Within LDA, TiRu$_{3}$O$_{6}$ (space group R3, rhombohedral) (compare: mixture) is found to have a V$_{LDA}$ of 9.91 Å³ per atom and a formation energy in the local density approximation of -1.663 eV atom⁻¹.
Within LDA, Ni3Pt4 (space group I4/mmm) (compare: mixture) is found to have a V$_{LDA}$ of 12.81 Å³ per atom, a formation energy in the local density approximation of -0.069 eV atom⁻¹ and a largest atomic magnetic moment in the local density approximation of 0.50 Bohr magnetons.
LuReN3 (space group Pnma) (compare: mixture) was studied in LDA, where its V$_{LDA}$ equals 10.79 Å³ per atom and its formation energy in the local density approximation equals -1.044 eV atom⁻¹.
As measured, CaSO4 (Cmcm) has a volume of 12.63 Å³/atom (diffraction) and a formation enthalpy of -1434 kJ/mol (high-temperature oxide melt solution calorimetry). Within LDA, CaSO$_{4}$ (space group P-6, hexagonal) (compare: structure) is found to have a V$_{LDA}$ of 11.53 Å³ per atom and a formation energy in the local density approximation of -2.115 eV atom⁻¹.
CaIr$_{2}$O$_{5}$ (space group Pnnm, orthorhombic) (compare: mixture) was studied in LDA, where its V$_{LDA}$ equals 10.98 Å³ per atom, its formation energy in the local density approximation equals -1.689 eV atom⁻¹ and its largest atomic magnetic moment in the local density approximation equals 0.00 Bohr magnetons.